Computed values

At the PBEsol level, La3 Pd1 Zn1(110) (space group C2/m) (10.4 Å thick) shows a γ$_{surf}$ of 1.0 J/m².
According to HSE06, Ac1 As1 Au1 H1 (space group P3m1) has a theoretical maximum bandgap in the neighbourhood of the Fermi energy of 0.498 eV and a theoretical energy of the lowest unoccupied state relative to the highest occupied state of 0.498 eV.
According to PBEsol, Au8Ga3Sn2 (space group C2/m) has a Debye characteristic temperature from elastic data of 168.4 K.
At the r2SCAN+rVV10 level, Cl substituting for S (site 4 of 8) in Ta2NbWS8 (space group P3m1) (1 in 32) (remark: doubtful: the cells may differ in a second way, such as a distortion that only some of them made, so their differences needn't come from the stated change) shows a near-Fermi-level density of states (DOS, window half-width ≈ 0.4 eV) of 0.422 states/eV per atom.
At the HSE06 level, S substituting for O in Ba4In2O (space group P21/m) (1 in 4) shows a near-Fermi-level density of states (DOS, window half-width ≈ 0.4 eV) of 0.581 states/eV per atom.
According to PBEsol, Ag1 Al1 Cd2 O4(100) (space group I$\bar{4}$2m) (10.1 Å thick) has an ionization potential of 6.8 eV.
At the TPSS level, Cu3 Ga1 Mg2 (space group P6$_{3}$/mmc) (remark: doubtful: it includes the strain energy of another functional's geometry) shows a formation enthalpy of -0.2 eV per atom.
At the HSE06 level, a neutral vacant Pd site (Va$_\text{Pd}$) in Au5 In2 Pd1 (space group Pbam) (supercell of 32 atoms) shows a near-Fermi-level density of states (DOS, window half-width ≈ 0.4 eV) of 0.284 states/eV per atom.
At the Hartree-Fock level, a neutral vacant H site (Va$_\text{H}$) (site 4 of 4) in H4 N2 Te1 Zn1 (space group P2$_{1}$) (supercell of 32 atoms) shows a net spin magnetization integrated over the cell of 1 μ_B.
At the SevenNet-l3i5 (machine-learned potential) level, Al5 Rh1 Ru4(110) (space group P4/m) (9.4 Å thick) shows a γ$_{surf}$ of 2.5 J/m².
According to LDA, the (100) surface of Hg5SeTe4 (space group I-4) (5.1 Å film) (remark: doubtful: it includes the strain energy of another functional's geometry) has a γ$_{surf}$ of 0.4 J/m².
According to rev-vdW-DF2, a neutral vacant Mg site (Va$_\text{Mg}$) in Au2 Ca1 Mg4 (space group P4$_{2}$/mnm) (supercell of 28 atoms) has a near-Fermi-level density of states (DOS, window half-width ≈ 0.4 eV) of 0.422 states/eV per atom.
At the r2SCAN level, Bi substituting for Pb (7-fold site) in Pb3Zr2TiO9 (space group Cm) (1 in 9) shows a substitutional energy of 1.9 eV.
At the LDA level, a neutral vacant Sc site (Va$_\text{Sc}$) (site 2 of 3) in Al4 Au1 Sc5 (space group P4/mmm) (supercell of 40 atoms) shows a near-Fermi-level density of states (DOS, window half-width ≈ 0.4 eV) of 0.695 states/eV per atom.
According to HSE06, Br6 Ca1 Cs1 Sb1(11$\bar{2}$0) (space group P312) (11.0 Å thick) has an ionization potential of 7.1 eV.
According to TASK, ordered Cd$_{0.25}$Zn$_{0.25}$Hg$_{0.5}$Se$_{0.75}$Te$_{0.25}$ (space group Cm) has a conduction-band effective mass of 0.08 m0.
At the HSE06+D3(BJ) level, an atomically thin sheet of ordered Sn$_{0.5}$Ge$_{0.5}$Sb$_{2}$Te$_{4}$ (space group Pm) (layer number N = 1) (remark: doubtful) shows an ionization potential of 5.5 eV.
At the r2SCAN level, neutral N in an interstitial position (N$_\text{i}$) in Fe4 La1 O12 Sr3 (space group Im$\bar{3}$m) (40-atom supercell, elemental reference states) shows a defect formation energy of 5.5 eV.
According to r2SCAN, Au1 Fe1 Pd3 (space group C2/c) has an atomic volume of 15 Å³/atom.
According to HISS+SOC, Br6 Ge1 Sc1 Tl1(11$\bar{2}$0) (space group P312) (3.5 Å thick) has an EA of 3.7 eV.
According to PBEsol, a (10$\bar{1}$0)-oriented film of Co1 Pt1 (ca. 9 Å thick) has a near-Fermi-level density of states (DOS, window half-width ≈ 0.2 eV) of 1.046 states/eV per atom, a near-E$_{F}$ spin polarization of -45.21 % and a highest spin moment of any atom of 1.954 μ_B.
According to OFR2, Cl4 Cs2 I2 Nb1 (space group I4/mmm) has a near-Fermi-level density of states (DOS, window half-width ≈ 0.2 eV) of 1.203 states/eV per atom.
According to PBEsol, Mg5 Pd4 Sn1(110) (space group P4/mmm) (6.6 Å thick) has a γ$_{surf}$ of 1.1 J/m².
According to MS-B86bl, Se1 V1 (space group Pnma) has a near-Fermi-level density of states (DOS, window half-width ≈ 0.4 eV) of 0.753 states/eV per atom.
According to rev-vdW-DF2, a neutral vacant Pd site (Va$_\text{Pd}$) in N1 Pd1 Ti2 (space group R$\bar{3}$m) (28-atom supercell, elemental reference states) (remark: doubtful: it includes the strain energy of another functional's geometry) has a defect formation energy of 2.9 eV.
At the HSE06 level, the (001) surface of MnTiF6 (space group Fm-3m) (4.0 Å film) shows a net spin moment of 0.6 μB per atom.
At the HSE06 level, the (11-20) surface of YScCS (space group R3m) (8.9 Å film) shows an EA of 2.9 eV.
According to r2SCAN, Cu2 Ge2 Mg2 Y1(11$\bar{2}$0) (space group R$\bar{3}$m) (8.4 Å thick) has a mean NN distance of 2.568 Å, a z$_{max}$ − z$_{min}$ of the slab's atomic positions of 6.938 Å and a shortest interatomic distance d$_{min}$ of 2.447 Å.
According to r2SCAN, Ce2Pd2Pb (space group P4/mbm) has a unit-cell parameter a of 7.904 Å, a c of 3.741 Å, a D$_{calc}$ of 9.953 g cm⁻³, a mean NN distance of 2.907 Å and a shortest interatomic distance d$_{min}$ of 2.807 Å. In experiments on Ce2Pd2Pb (P4/mbm), a = 7.911, c = 3.867 Å (diffraction).
According to HSE06, In2 Ir1 Sr1(001) (space group Cmcm) (8.0 Å thick) has a near-Fermi-level density of states (DOS, window half-width ≈ 0.2 eV) of 0.413 states/eV per atom.
According to AM05, neutral H in an interstitial position (H$_\text{i}$) in N2 Nb1 Zr1 (space group P6$_{3}$mc) (32-atom supercell, elemental reference states) (remark: doubtful: it includes the strain energy of another functional's geometry) has a defect formation energy of 1.1 eV.
At the r2SCAN level, Ag2 Mg1 Sr1 Zn2 (space group P$\bar{3}$m1) shows an atomic volume of 22 Å³/atom.